GGA-PBEsol gives a (100)-cut slab of LaCuAl3 (about 8 Å thick, with Co for the outermost Cu) an average nearest-neighbour interatomic distance of 2.543 Å, a thickness between the outermost atoms of 6.736 Å and a nearest-neighbor distance between a substituted site and the rest of the film of 2.338 Å.
r2SCAN+D4 predicts that the (110) surface plane of NaCl-type rubidium bromide (14.9 Å film) has a VBM depth below vacuum of 5.70 eV.
GGA-PBE predicts that Cd_In in a sheet of InGaSeTe (11.1% Cd) has a thickness between the outermost atoms of 5.414 Å, a mean dopant–neighbour distance over the 4 closest atoms of 2.779 Å and a relative change in area per atom of -1.994 %.
GGA-PBE predicts that L12 MnNi3 (space group Pm-3m) has a magnetic moment per atom of 1.16 μB/atom. When MnNi3 (Pm-3m) is measured, the saturation moment per atom is 1.1 μB (Cu3Au type, 0 K, ordered state).
LAK gives a sheet of In4TeSe2S (remark: doubtful) a VBM depth below vacuum of 6.19 eV.
GGA-PBE gives ZnFeNiO4 (space group Imma) an average DOS within approximately ±0.4 eV of the Fermi level of 0.443 states/eV per atom and a largest local spin magnetic moment μ_spin of 1.294 μB.
GGA-PBE predicts that a neutral Lu vacancy in LuSi2 (space group P6/mmm) (36-atom cell) has an average displacement of first-nearest-neighbor atoms away from the defect site of -0.075 Å and a largest host-atom relaxation distance of 0.106 Å.
PET-OMAD-S (machine-learned potential) predicts that cadmium(II) sulfide (space group P63/mmc) has a volume of 20.0 Å³ per atom. In experiments on CdS (F-43m), the volume is 24.81 Å³/atom (diffraction).
GGA-PBE predicts that Hf2Zr2C3 (space group R3m) has an average DOS within approximately ±0.4 eV of the Fermi level of 0.369 states/eV per atom.
SevenNet-l3i5 (machine-learned potential) gives Ta substituting for Zr (site 2 of 3) in HfZr3CN3 (space group R3m) (1 in 12) an energy of substitution of 1.01 eV.
GGA-PBE predicts that the (010) surface plane of TiWAl6 (space group C2/m) (3.8 Å film) has a calculated electronic band gap of 0.00 eV.
GGA-PBEsol predicts that V_Sn^0 in SnGeO4 (space group P-421m) (24-atom cell) has an average displacement of first-nearest-neighbor atoms away from the defect site of 0.061 Å and a largest host-atom relaxation distance of 0.090 Å.
SevenNet-0 (machine-learned potential) gives a neutral N vacancy in rock-salt ScN (space group Fm-3m) (32-atom cell, N-rich) an E_form of 3.48 eV.
GGA-PBEsol gives Mn3Ge (space group Pm-3m) a magnetic moment per atom of 1.25 μB/atom. In experiments on Mn3Ge (D0_22, I4/mmm), the saturation moment per atom is 0.23 μB (298 K, composition Mn3.4Ge).
PET-OMAD-S (machine-learned potential) gives Al2InGa3Sb6 (space group P31m) an aggregate compressional wave velocity VP of 3.970 km/s, a transverse wave speed cT in a polycrystalline solid of 2.185 km/s and a Debye temperature from elastic constants of 234.3 K.
r²SCAN gives a neutral Mo vacancy in MoReS2Te2 (space group Imm2) (24-atom cell) an average displacement of first-nearest-neighbor atoms away from the defect site of -0.077 Å and a largest host-atom relaxation distance of 0.270 Å.